Calculated properties

Compound	Space group	Case	Theory	Remark	Result	experiment
tetragonal Mg$_{2}$TiO$_{4}$	-	interstitial Mg	r2SCAN with HSE06 band edges	further charges may be stable	full width at half maximum of the emission band at 300 K for hole capture at charge +1 0.68 eV	-
orthorhombic Ba$_{2}$SrAs$_{4}$(100) surface	Fdd2	As termination above As and Ba$_{2}$Sr	r2SCAN+rVV10	-	vertical relaxation of surface arsenic (negative towards the centre of the slab) -2.19 Å	-
monoclinic Sr$_{2}$Bi$_{2}$O$_{2}$S$_{3}$	C2/m	Sr-on-Bi antisite defect, in the growth limit that most favours this defect	r2SCAN with HSE06 band edges	-	ΔE$_{f}$(q = 0) with the Fermi energy at the VBM 1.80 eV; ΔE$_{f}$(q = -1) with the Fermi energy at the VBM 1.81 eV	-
cristobalite-type BPO4	I-4	-	r²SCAN	-	volume per atom 10.5 Å3/atom	volume = 10.38 Å³/atom (diffraction)
tetragonal Sr$_{2}$ZnMoO$_{6}$	I4/m	Mn substitutional on Zn	r2SCAN with HSE06 band edges	-	transition level ε(+/2+) measured from the VBM 2.87 eV; transition level ε(+/2+) measured down from the CBM 0.77 eV; transition level ε(0/+) measured from the VBM 2.98 eV; transition level ε(0/+) measured down from the CBM 0.67 eV	-
fluorite-type CoF$_{2}$(331) surface	-	F termination above Co, from the bulk band edges	r2SCAN+U	-	EA 2.53 eV	-
monoclinic ZrO$_{2}$	-	pair made of a Mg substitutional on Zr and a Ca substitutional on Zr	PBE0	the host may rearrange around Ca_Zr–Mg_Zr(0); the host may rearrange around Ca_Zr(0)	E$_{bind}$ (isolated defects minus complex) for $\mathrm{Ca_{Zr}}^{×}$ + $\mathrm{Mg_{Zr}}^{×}$ → ($\mathrm{Ca_{Zr}}$–$\mathrm{Mg_{Zr}}$)$^{×}$ 0.85 eV	-
chalcopyrite CuAlSe2	I-42d	(110) surface, ending in CuAlSe2 over CuAlSe2	r²SCAN	-	calculated surface band gap 1.50 eV	-